interface between CoAl and AlGaAs2 (001) by r²SCAN -> interface energy 1.12 J/m²
interface between ZrNi2Si2 and F-terminated diamond (001) by r²SCAN with HSE06 band edges (remark: this method failed its lab check) -> electron barrier 0.64 eV, hole barrier 4.66 eV
1L-MoSeTe/1L-PdSe2 by r²SCAN+rVV10 with HSE06 band edges -> electron barrier from the lower sheet into the upper 0.202 eV
P63/mmc Mg (0001) on top of C2/c CaGa4O7 (100) by r²SCAN+rVV10 -> shortest distance across 1.96 Å, interface dipole 0.02 eV
P-421m BaS3 (101) on top of F-43m AlP (111)A by r²SCAN+rVV10 -> work of separation 1.23 J/m², shortest distance across 2.12 Å, interface dipole -0.82 eV
Si0.59375Ge0.3125Sn0.09375/Ge heterostructure (substrate: Ge(110)) by HSE06 + SOC -> electron barrier from the first layer into the second 0.165 eV, hole barrier from the first layer into the second -0.328 eV, calculated first layer's gap 0.879 eV, calculated second layer's gap 0.716 eV
P6322 Ni3N (0001) on top of F-43m CdS (111)A by r²SCAN+rVV10 (remark: this method failed a lab check: work of separation) -> work of separation 2.03 J/m²
In0.4375Ga0.5625As0.5P0.5/In0.0625Al0.9375As heterostructure (substrate: InP(001)) by HSE06 + SOC -> electron barrier from the first layer into the second 0.410 eV, hole barrier from the first layer into the second 0.267 eV, calculated first layer's gap 0.983 eV, calculated second layer's gap 1.660 eV
Pm-3m YAg (100)/Cmc21 Mg2PN3 (100) interface by r²SCAN+rVV10 with HSE06 band edges (remark: this method failed a lab check: a barrier's change between two metals on one substrate) -> electron barrier 2.26 eV, hole barrier 2.89 eV
La0.5Bi0.5ScO3/LaAl0.5Lu0.5O3 heterostructure (substrate: Sr0.5Pb0.5TiO3(001)) by a dielectric-dependent hybrid + SOC -> hole barrier from the first layer into the second 0.646 eV, calculated first layer's gap 3.755 eV, calculated second layer's gap 6.629 eV
BAs in F-43m by dielectric-dependent hybrid r²SCAN -> calculated band gap with spin-orbit coupling 1.83 eV; vs observed: band gap 1.82 eV (cubic (zinc blende), single crystal, 300 K, UV-visible absorption)
NbAu2 on diamond(001) by r²SCAN -> interface energy 3.99 J/m²